Within AM05, Cs$_{3}$RbOI$_{2}$ [Immm, no. 71] is found to have a min. optical phonon freq. at Γ (imag. as negative) of 32.55 1/cm. Within PET-OMat-S+D3(BJ) (machine-learned potential), CaMnF$_{6}$ [P312, no. 149] is found to have a G$_{Hill}$ of 20.88 GPa, a polycrystalline Young's modulus (Hill) of 54.10 GPa, a ΔE relative to R$\bar{3}$ of 6.82 meV atom⁻¹, a Hill-averaged Poisson ratio of 0.296, a longitudinal sound speed in the polycrystalline material of 4.809 km s⁻¹ and a polycrystalline transverse sound velocity of 2.590 km s⁻¹. BaMnOsO$_{6}$ [P312, no. 149] (all spins aligned parallel) was studied in HSE06 hybrid DFT, where its theoretical E$_{gap}$ equals 0.0 eV. Pt$_{4}$Mg$_{3}$Al [I4/mmm, no. 139] was studied in DFT (PBEsol), where its incompressibility equals 152 GPa. HfTe [I4$_{1}$md, no. 109] was studied in DFT (PBEsol), where its cell volume per atom equals 23 Å^3/atom. Experiment gives CaTe (Fm-3m) at ambient pressure a volume of 31.93 Å³/atom (diffraction). Within r2SCAN50, CsCl-type CaTe (1.5 GPa) is found to have a cell volume per atom of 29 Å^3/atom. TiMnRu$_{2}$ [P4/mmm, no. 123] was studied in DFT (PBEsol), where its density equals 9.412 g/cm3, its average distance from each atom to its closest neighbor equals 2.595 Å, its lattice parameter a equals 4.210 Å, its c-axis length equals 3.036 Å and its avg. NN distance at the Ru site (14 neighbors) equals 2.767 Å. Within TM, CrAs$_{2}$Se$_{6}$ [R3, no. 146] (at the lattice parameters of CrP$_{2}$Se$_{6}$) is found to have a theoretical E$_{gap}$ of 0.0 eV. LaFCl$_{2}$ [R3m, no. 160] was studied in DD-RSH-CAM, where its theoretical E$_{gap}$ equals 7.6 eV. Within r2SCAN meta-GGA, ScCuHfSe4 [Imma] is found to have a formation enthalpy of -1.4 eV atom⁻¹. Within DFT (PBEsol), Sc$_{2}$GeS$_{4}$ [Fd$\bar{3}$m, no. 227] (remark: without LO-TO splitting) is found to have an ω$_{max}$(Γ) of 332 1/cm. Pb2Sn2STe3 [P4mm] was studied in PET-OMat-S (machine-learned potential), where its formation enthalpy equals -0.3 eV atom⁻¹.